hybrid DFT (HSE06) predicts that Pb2Te3 (C2/c) has a theoretical min. direct gap of 0.83 eV and a theoretical band gap with SOC of 0.41 eV. DFT (r2SCAN) gives orthorhombic Cu2NiGe (Pmmn) a magnetic moment per atom of 0.00 μB/atom. DFT (r2SCAN) gives the MgCu2-type BaPd2 (311) surface a surface energy γ of 0.91 J/m^2. In experiments on Li2WO4 (C2/c), the volume is 10.36 Å³/atom (diffraction). DFT (r2SCAN) gives orthorhombic dilithium tungstate (Pnma) a V/N of 11.8 Å3/atom.